Simulation summary

formula  space group  system  theory  result  lab value
V₃GaN  Pm3̄m  -  r²SCAN  net spin moment 0.00 Bohr magnetons per atom  -
V₄Fe₃Ru₂  P3̄m1  -  r²SCAN  local magnetic moment on Ru 0.41 Bohr magnetons  -
RbCe₂Se₃  P6₃/mmc  -  r2SCAN+rVV10  occupied Se 4p band center relative to the Fermi level -3.64 eV  -
Rb₂ZnNp₂S₆  C2/m  -  r2SCAN+rVV10  separation of the two highest valence bands in the VBM spin channel 0.08 eV  -
Sr₂HoMoO₆  P2₁/c  -  r2SCAN+U shifted to the HSE06 gap  long-wavelength limit of the optical refractive index n∞ 2.20; ε∞ 4.83; real part of the complex refractive index at 589 nm 1.72; long-wavelength Δn 0.043; Δn(589 nm) 0.440; photon energy hν at the 1 per micron onset of direct absorption 1.75 eV  -
BaGd₂Si₃O₁₀  P2₁/m  -  r²SCAN  effective hole mass along a direction tilted 2° from the c axis 4.6 m0; effective hole mass parallel to b 4.8 m0; m* of holes at 2° from the normal to (100) 20 m0  -
KTl3Np2Te6  C2/m  -  r2SCAN+rVV10  number of electrons in occupied 3p states per K atom 6.0; occupied K 3p band center relative to the Fermi level -13.94 eV; number of electrons in occupied 6s states per Tl atom 1.8; occupied Tl 6s band center relative to the Fermi level -4.88 eV; number of electrons in occupied 6p states per Tl atom 1.2; number of electrons in occupied 6d states per Np atom 2.2  -
VSi₂  I4/mmm  -  r²SCAN  volume per atom 12.6 Å³ per atom  VSi2 (P6422): volume = 12.82 Å³/atom (diffraction)
Cs₂RbUBr₈  P2/m  -  r2SCAN+rVV10  formation enthalpy -1.68 eV/atom  -
Ca₈Bi₅As  I4̄  -  r2SCAN+rVV10  zz component of the As electric-field-gradient tensor in its principal axis system 4.44 ×10²¹ V/m²; EFG asymmetry parameter η at the As site 0.00; magnitude of the As quadrupole coupling constant 33.4 MHz; highest ν_NQR(As) 16.7 MHz  -
V₄GaSn  P4/mmm  -  r²SCAN  interband ε2 at 0.5 eV 11; interband ε2 at 0.75 eV 16; interband ε2 at 1 eV 13; interband ε2 at 1.25 eV 19; interband ε2 at 1.5 eV 20; interband ε2 at 2 eV 26  -
ordered Rb₀.₅Li₀.₅VO₃  C2/c  -  r2SCAN shifted to the HSE06 gap  long-wavelength limit of the optical refractive index n∞ 1.85; ε∞ 3.42; real part of the complex refractive index at 589 nm 1.90; long-wavelength Δn 0.116; Δn(589 nm) 0.121; Vd 23  -
BaCN2  Pnma  -  r²SCAN  me*[010] 0.58 m0; electron m* (∥ c) 0.63 m0; electron effective mass along a 1.1 m0  -
SrCaAuAs  F4̄3m  197Au Mössbauer spectrum  r2SCAN+rVV10  Mössbauer quadrupole splitting of gold 0.00 mm/s  -
AgAuP₃  C2/m  -  r²SCAN  average Bader charge of Ag 0.21 e; average Bader charge of Au -0.13 e; average Bader charge of P -0.03 e  -
Y₂Rh  C2/m  -  r²SCAN  partial DOS of Y 4d states at EF per eV and Y atom 0.94; partial DOS of Rh 4d states at EF per eV and Rh atom 0.25  -
EuVSi₂O₇  C2  -  r2SCAN+U  spontaneous magnetization 0.72 T; Fermi-level spin polarization 100 %  -
La₂RuCu₃  Cm  -  r²SCAN  average Bader charge of La 1.34 e; average Bader charge of Ru -1.08 e; average Bader charge of Cu -0.53 e  -
C₈H₄N₂  Pmn2₁  -  r2SCAN+rVV10  volume per atom 11.4 Å³ per atom  volume = 12.17 Å³/atom (295 K, diffraction)
ordered Mg₀.₅Cd₀.₅Se  I4̄2d  -  r2SCAN+rVV10 shifted to the HSE06 gap  long-wavelength limit of the optical refractive index n∞ 2.26; ε∞ 5.13; real part of the complex refractive index at 589 nm 2.41; long-wavelength Δn 0.008; Δn(589 nm) 0.009; photon energy hν at the 1 per micron onset of direct absorption 2.60 eV  -
La₂Ag₂Al₃  Cmcm  -  r²SCAN  spontaneous magnetization 0.030 T; Fermi-level spin polarization 20 %  -
FrAmO₂  P6₃/mmc  -  HSE  computed bandgap 1.77 eV  -
Sr₂Mg₆IrPt  Fm3̄m  -  r²SCAN  partial DOS of Sr 4d states at EF per eV and Sr atom 0.74; partial DOS of Ir 5d states at EF per eV and Ir atom 0.26; partial DOS of Pt 5d states at EF per eV and Pt atom 0.11  -
Cs₄AuH₂Cl  P2/m  -  r2SCAN+rVV10  number of electrons in occupied 5p states per Cs atom 6.0; occupied Cs 5p band centre relative to the VBM -8.20 eV; number of electrons in occupied 5d states per Au atom 9.9; occupied Au 5d band centre relative to the VBM -2.04 eV; number of electrons in occupied 1s states per H atom 1.6; occupied H 1s band centre relative to the VBM -0.33 eV  -